Calculated properties

[PBE] GeZrO4 (Cmmm), (100) surface, 13.2 Å film: average nearest-neighbor distance = 1.928 Å, slab thickness d between the centres of the outermost atoms = 12.76 Å, shortest interatomic distance = 1.811 Å
[PBE] Ge2Si3 (C2/m), P substituting for Si (site 2 of 3), 1 in 18: length of lattice vector a = 13.04 Å, cell parameter along the b axis = 3.952 Å, c-axis length = 9.625 Å, ⟨dNN⟩ (dopant site, 4-fold coordination) = 2.386 Å, relative change in mean atomic volume = -0.690 %
[BLYP] lanthanum ruthenium silicide (LaRu2Si2) (I4/mmm, no. 139), (100) surface, 8.4 Å slab (remark: doubtful: it includes the strain energy of another functional's geometry): specific surface energy = 1.38 J m⁻²
[SevenNet-l3i5 (machine-learned potential)] Si3SnC2 (P321): VRH shear modulus G = 51.72 GPa, VRH-averaged elastic modulus E = 134.9 GPa, ω_max(Γ) of the simulation cell = 992.6 cm-1, excess enthalpy over a mechanical mixture of P-6m2 SiSn and P-6m2 SiC = 217.0 meV atom⁻¹, Poisson's ratio (Voigt–Reuss–Hill average) = 0.304, longitudinal sound velocity vl (polycrystalline) = 6.603 km/s
[PBE] PtCuAl3 intermetallic (P3m1, no. 156), (11-20) surface, 8.5 Å slab: specific surface energy = 1.17 J m⁻²
[PBE] hcp Hf, (10-10) surface, 8.3 Å slab: specific surface energy = 1.85 J m⁻²
[PBE0@PBE] Hf2N2S (Immm, no. 71): calculated widest band gap in the vicinity of the Fermi level = 3.944 eV, calculated electronic gap between occupied and empty levels = 3.944 eV
[PBE0@PBE] zinc blende ZnS, (110) surface, 11.4 Å slab: EA = 2.94 eV; vs experimental value: electron affinity 3.8 eV ((110) face, photoemission ionisation energy minus band gap)
[PBEsol] Al2InP2As (P3m1, no. 156), (11-20) surface, 6.0 Å slab: EA = 5.01 eV
[LDA] ordered Ge0.25Si0.75 (P-6m2, no. 187), phosphorus incorporated on the silicon sublattice (PSi) (site 3 of 3), with 4.17% phosphorus: calculated electronic gap between occupied and empty levels = 0.000 eV
[LAK] rutile VO2 (P42/mnm), neutral O vacancy, 24-atom cell, O-rich (remark: doubtful: it includes the strain energy of another functional's geometry): formation energy = 3.81 eV
[LDA] TiCs2BrICl4 (I4mm, no. 107), (100) surface, 11.1 Å slab: E_vac − E_VBM = 6.31 eV
[PBE] ordered AlAs0.5P0.5 (P-4m2, no. 115): ω_max(Γ) of the simulation cell = 403.8 cm-1, excess enthalpy over a mechanical mixture of F-43m AlP and F-43m AlAs = 7.914 meV atom⁻¹
[SevenNet-0 (machine-learned potential)] rock-salt InN (Fm-3m), neutral B interstitial, 32-atom cell, In-rich: formation energy = 1.91 eV
[LDA] ordered Hf0.5Ti0.5O2 (Pc, no. 7), (010) surface, 9.9 Å slab: E_vac − E_VBM = 7.48 eV
[PBE0@PBE] alpha-GeSe (Pnma), sheet, 4 layers: calculated Eg^dir = 2.018 eV; vs experimental value: GeSe (Pnma): smallest direct gap 1.52 eV (nanostructure, 4 layers, diffuse reflectance)